Calculated properties

formula; symmetry; system; theory; remark; result; measured
cubic SrZr63; #229; -; r2SCAN; -; "density 6.46 g/cc; E_compound − E_competing phases 131 meV atom⁻¹; cohesion energy 5.50 eV per atom; total DOS at the Fermi energy 1.43 per eV per atom"; -
tetragonal ordered Mg0.5Zn0.5S; #115; -; DD-RSH-CAM; -; bandgap calculated with the DD-RSH-CAM functional 4.66 eV; -
tetragonal CrMnPt6; #123; -; r2SCAN; -; "elongation of the Wulff polyhedron 1; Wulff shape flatness 1.01; Wulff-averaged surface energy 1.87 J m⁻²; nanoparticle formation energy (size 5 nm) -0.193 eV per atom; proportion of the equilibrium crystal habit covered by {001} faces 7 %"; -
In3AsSe6; Pm; elements: metals; r2SCAN+rVV10; -; lowest energy change on exchanging the positions of two dissimilar atoms -0.50 eV; -
monoclinic YPd8Au2; #12; -; RPBE; -; "DFT (RPBE) adsorption energy for H* -0.55 eV; DFT (RPBE) adsorption energy for S* -1.393 eV; RPBE adsorption energy difference E_ads(H) − E_ads(S) 0.85 eV"; -
monoclinic Ba17SrCr12S36; #5; (11-1) surface plane; r2SCAN; may be polar; surface energy σ 0.69 J m⁻²; -
B20 CoSi; #198; -; PBEsol; -; incompressibility 242 GPa; bulk modulus 207 GPa
tetragonal Ga2SiSe; #122; (211) surface plane; r2SCAN+rVV10; -; surface energy σ 0.89 J m⁻²; -
rhombohedral Ba3Sr4O7; #166; -; G0W0 with the Bethe-Salpeter equation (from r2SCAN); -; "computed G0W0+BSE optical gap 4.24 eV; lowest G₀W₀-BSE excitation energy at Q = 0 4.24 eV; computed Eb of the optical-gap exciton 0.49 eV"; -
orthorhombic TaMoTe4; #31; -; r2SCAN+D4; -; "minimum plasma frequency over all directions 1.28 eV; largest principal value of the plasma frequency tensor 3.14 eV; ωp (E ∥ a) 3.14 eV; b-axis plasma energy ħω_p 1.92 eV; ħω_p,c 1.28 eV; vF (rms) 3.67 10⁵ m/s"; -
orthorhombic La3Al2Sn2; #71; -; r2SCAN; -; "maximum local moment m_max 0.20 Bohr magnetons; saturation magnetization 0.00 T; magnitude of the spin polarization at the Fermi level 0.00 %; energy gain of the FM state over the most stable alternative spin configuration -7 meV per magnetic atom"; -
tetragonal AgZn2InTe4; #121; (102) surface plane; r2SCAN; -; valence band maximum below the vacuum level 5.34 eV; -